Simulation summary

According to r2SCAN, a (1 3 1) slab of monoclinic scandium selenide Sc5Se6 (C2/m, no. 12) has a WF of 3.32 eV.
According to r2SCAN, a (1 1 2) slab of orthorhombic zirconium molybdenum germanide ZrMoGe (Pnma, no. 62) has a WF of 4.15 eV.
At the r2SCAN+rVV10 level, a (1 0 0) slab of copper (Cu) shows a WF of 4.65 eV. In experiments on the (100) surface of Cu (Fm-3m), the work function is 4.65 eV (fcc, (100) face, UPS).
At the r2SCAN level, a (3 3 1) slab of cubic scandium aluminum oxide Sc6Al2O (Fm-3m, no. 225) shows a WF of 3.32 eV.
At the r2SCAN+rVV10 level, a (1 1 0) slab of LiMgPdSn-type TiFeCoAl (NSP calculation) shows a WF of 4.62 eV.
According to r2SCAN, a (0 0 1) slab of monoclinic manganese rhodium antimonide MnRhSb6 (C2/m, no. 12) has a WF of 4.51 eV.
At the r2SCAN level, the (21-30) surface of Ta5Ge3B (P63/mcm) shows a WF of 4.53 eV.
At the r2SCAN level, a (3 3 2) slab of tetragonal thorium germanide Th2Ge (I4/mcm, no. 140) shows a WF of 3.39 eV.
At the r2SCAN+rVV10 level, the (0001) surface of Rh3In2S2 (R-3m) shows a WF of 4.75 eV.
According to r2SCAN, a (2 1 0) slab of orthorhombic intermetallic ScNiSn (Pnma, no. 62) (NSP calculation) has a WF of 3.86 eV.
According to r2SCAN+rVV10, a (01-11) slab of trigonal bismuth indium telluride BiIn3Te2 (P-3m1, no. 164) has a WF of 4.30 eV.
According to r2SCAN+rVV10, a (1 0 0) slab of monoclinic GeSbTe (C2/m, no. 12) has a WF of 4.41 eV.